InScN₂ in Cmmm by DFT (PBEsol) (remark: doubtful) → mean electron effective mass 0.55 electron masses
Pt₃Co₃Fe₂ in P-4m2, +2.4% uniaxial strain parallel to [001] by DFT (r2SCAN) → density of states within about 0.2 eV of the Fermi level 0.648 states/eV per atom, spin polarisation near the Fermi level -53.53 %, largest spin moment on one atom 3.292 μB
Zn₂Na₂CSe in P4mm, +1.2% uniaxial strain parallel to [001] by DFT (PBEsol) → lattice constant a 3.830 Å, density 4.248 g/cm³, mean distance to the nearest neighbour 2.448 Å, shortest distance from Na to its first shell of neighbours 2.807 Å, mean transverse strain -0.013 %
ZnCa₃F₈ in Cmmm by DFT (PBEsol) → theoretical smallest direct gap 5.561 eV
PdAg₂Br₄ in P4/mmm by DFT (LDA) (remark: doubtful: the gap is so narrow that the bands may be crossed or inverted) → theoretical smallest direct gap 0.537 eV
hafnium titanate in P2₁ by DFT (PBEsol) → lattice constant a 4.837 Å, lattice constant b 4.935 Å, lattice constant c 5.085 Å, density 7.944 g/cm³, mean distance to the nearest neighbour 1.959 Å, β of the conventional cell 90.08 ° [lab value: HfTiO4 (Pbcn): density = 7.21 g/cm³]
GaInP₂ in P3m1, +4.5% isotropic strain within the (0001) plane by DFT (r2SCAN) (remark: without LO-TO splitting) → highest zone-center phonon frequency 358 cm⁻¹ [lab value: unstrained GaInP2 (alloy, F-43m): highest zone-centre phonon = 372 cm⁻¹ (infrared transmission)]
NiRuErSi₂ in I-4m2 by MACE-MPA-0 (machine-learned potential) → formation energy -0.87 eV per atom